| Formula | Symmetry | System | Theory | Remark | Result | experimental value |
|---|---|---|---|---|---|---|
| SrCd2S3 | Cmmm | - | PBEsol | - | density of electronic states g(E) within roughly 0.2 eV on either side of the Fermi level 0.152 states/eV per atom | - |
| Zn2AsBr | R3m | strained +1.5% in shear between [0001] and [1-100] | LDA | - | lowest zone-center optical phonon frequency (negative if imaginary) 39.80 cm-1 | - |
| wurtzite SiGe | - | - | PET-MAD-S 1.6 (machine-learned potential) | - | average volume per atom 21.4 A^3/atom | - |
| In2SeS | - | atomically thin sheet, isotropic in-plane strain of +1.5% | r2SCAN | - | computed E_gap 1.72 eV | - |
| BaSrCu2O4 | Amm2 | - | PBE | - | longest Cu bond length in the first coordination shell 2.035 Å | - |
| CsMnI3 | P6_3/mmc | biaxially strained by +3% in the (0001) plane, cell otherwise fixed | PBE | - | magnetization M 0.00 Bohr magnetons per atom | - |
| Pb2ZrTiO6 | Pmm2 | uniaxial [001] strain of +1% | LDA | - | electron effective mass 0.32 mₑ | - |
| AlB3N4 | Imm2 | - | PBE+D3(BJ) | - | average volume per atom 9.9 A^3/atom | - |
| SrTi2SnO6 | P4/mmm | - | SevenNet-l3i5 (machine-learned potential) | without LO-TO splitting | maximum zone-center phonon frequency (no LO-TO splitting) 684 cm-1 | - |
| In2O3 | R-3m | - | PBE | doubtful: it relaxed to a cell whose proportions differ from the given one's by over 8% | average volume per atom 32.5 A^3/atom | In2O3 (R-3c): volume 12.61 Å³/atom (diffraction) |
| FePt2Mn | Pmmm | - | PET-OMat-S (machine-learned potential) | not the ground state | incompressibility 173 GPa | - |
| Mo2S2SeTe | P3m1 | - | rev-vdW-DF2 | - | lattice parameter a 3.294 Å; unit-cell parameter c 13.00 Å; volumetric mass density 6.288 g/cm^3; mean distance to the closest neighbouring atom 2.495 Å; min. Se–1NN distance 2.542 Å; longest Se bond length in the first coordination shell 2.542 Å | - |
| TaVO5 | P2_1/m | +2% isotropic strain within the (100) plane | PBE | - | longest V bond length in the first coordination shell 2.037 Å; strain perpendicular to the (100) plane -1.345 % | - |
| LaYO3 | P3m1 | - | GW (G0W0@PBE) | - | computed E_g^dir 6.177 eV | - |
| Fe3Al | Fm-3m | - | LDA | - | magnetization M 1.47 Bohr magnetons per atom | saturation moment per atom 1.3 μB |
| Ta3Nb2VN6 | Pm | - | PET-OMat-S (machine-learned potential) | - | incompressibility 329 GPa | - |
| beta-GaSe | P63/mmc | +2.4% biaxial strain in the (0001) plane | GW (G0W0@PBE) | doubtful: the result may have an error that comes from the set-up or the analysis | computed E_gap 1.04 eV | unstrained GaSe (P63/mmc): band gap 2.0 eV |
| SnPbSi2O8 | Imm2 | - | MACE-MPA-0+D3(BJ) (machine-learned potential) | - | average volume per atom 10.6 A^3/atom | - |
| CsCl-type MgPd | Pm-3m | uniaxial [001] strain of +3% | PBEsol | without LO-TO splitting | maximum zone-center phonon frequency (no LO-TO splitting) 256 cm-1 | - |
| YGa2AlN4 | Pm | biaxially strained by +1.6% in the (001) plane, cell otherwise fixed | PBEsol | - | mean distance to the closest neighbouring atom 1.962 Å; min. Y–1NN distance 2.154 Å; longest Y bond length in the first coordination shell 2.302 Å | - |
| VTe2 | - | atomically thin sheet | LDA | - | largest single-site spin moment (m_max) 0.439 Bohr magnetons | - |
| Pb4GeSeTe4 | R3m | - | PBEsol | - | average volume per atom 30.8 A^3/atom | - |
| SrAl4 | I4/mmm | -1.5% uniaxial strain along [001] | PET-MAD-S 1.6 (machine-learned potential) | - | average volume per atom 22.1 A^3/atom | - |
| GaSbSeTe2 | - | atomically thin sheet | PBE | - | mean distance to the closest neighbouring atom 2.846 Å; z_max − z_min of the atomic positions 7.000 Å; lattice parameter a 4.059 Å; average of the 3 shortest interatomic distances from the Ga site 2.610 Å | - |
| rock-salt InP | Fm-3m | on the lattice of InAs | PBE+SOC | - | density of electronic states g(E) within roughly 0.2 eV on either side of the Fermi level 0.611 states/eV per atom; mean Fermi velocity ⟨v_F⟩ 6.723 10⁵ m/s | - |
| Ba3Cd2Sb4 | C2/m | uniaxial [010] strain of -1% | PBE | - | average volume per atom 35.9 A^3/atom | unstrained Ba3Cd2Sb4 (C2/m): volume 34.31 Å³/atom (120 K, diffraction) |
| FeNbO4 | Cmmm | -2% biaxial strain in the (001) plane | PBEsol | not the ground state | average volume per atom 10.7 A^3/atom | unstrained FeNbO4 (P2/c): volume 10.82 Å³/atom (diffraction) |
| WTiS3Te | P3m1 | - | r²SCAN+D3(BJ) | - | formation energy per atom -0.88 eV atom⁻¹ | - |
| TiIr3O8 | Cmmm | uniaxial strain ∥ [001]: +2%, transverse dimensions constant | PBEsol | - | mean distance to the closest neighbouring atom 1.973 Å; min. Ti–1NN distance 1.972 Å; longest Ti bond length in the first coordination shell 1.979 Å | - |
| TiTaSi4 | F222 | +3% uniaxial strain along [100] | PET-OMat-S (machine-learned potential) | - | strain energy per atom 11.45 meV/atom; uniaxial stress (+ tensile, − compressive) 8.128 GPa | - |
| TaWAl10 | P312 | - | LDA | doubtful: it includes the strain energy of another functional's geometry | formation energy per atom -0.17 eV atom⁻¹ | - |
| TiNb3Rh6Al2 | P-3m1 | - | PET-OMat-S (machine-learned potential) | - | polycrystalline shear modulus in the Voigt-Reuss-Hill approximation 16.94 GPa; aggregate Young's modulus Y (VRH) 49.35 GPa; elastic stiffness constant C11 246.8 GPa; elastic stiffness constant C12 207.3 GPa; elastic stiffness constant C13 130.0 GPa; elastic stiffness constant C33 287.2 GPa | - |